Computed values

compound  space group  functional  result  measured
Li$_{7}$Sn$_{3}$  P2$_{1}$/m  DFT (r2SCAN)  states at the Fermi level per eV per atom of its element (Sn 5s) 0.025; states at the Fermi level per eV per atom of its element (Sn 5p) 0.43  -
ScNi$_{2}$In  P6$_{3}$/mmc  DFT (r2SCAN)  mean Bader charge (Sc) 1.51 e; mean Bader charge (Ni) -0.74 e; mean Bader charge (In) -0.02 e  -
BeCr$_{2}$PaO$_{6}$  P1  r²SCAN+U  electron density of states mass 18 m_e; effective density of conduction states at 300 K 1.9e+21 per cm³; distance to the next conduction band of its spin 0.01 eV; hole mass 7.2 m_e; hole density of states mass 9.8 m_e; effective density of valence states at 300 K 7.7e+20 per cm³  -
C13H16O4  P21  r²SCAN+rVV10 shifted to the HSE06 gap  refractive index at long wavelengths 1.64; electronic permittivity 2.70; refractive index at 589 nm 1.66; birefringence at long wavelengths 0.116; birefringence at 589 nm 0.127; Abbe number 44  -
Sc3Ir4P4  Immm  DFT (r2SCAN)  absorption of a small sphere in water (400 to 700 nm) 9.9 μm²/μm³; absorption of a small sphere in water (700 to 1350 nm) 5.9 μm²/μm³  -
CeNi  Cmcm  DFT (r2SCAN)  bulk modulus 55 GPa  bulk modulus 25 GPa (295 K, powder X-ray diffraction under pressure)
Au2Zn  Immm  DFT (r2SCAN)  unscreened plasma energy of free electrons 8.76 eV; least unscreened plasma energy over polarisations 8.55 eV; plasmonic quality −ε1/ε2 at 633 nm 2.0; sunlight absorbed by an opaque piece 19 %; daylight through a 10 nm film 38 %; width of hyperbolic range 0.00 eV  -
ordered BI$_{2}$Br  Pm  r²SCAN+rVV10  mean Bader charge (B) 0.94 e; mean Bader charge (I) -0.18 e; mean Bader charge (Br) -0.59 e  -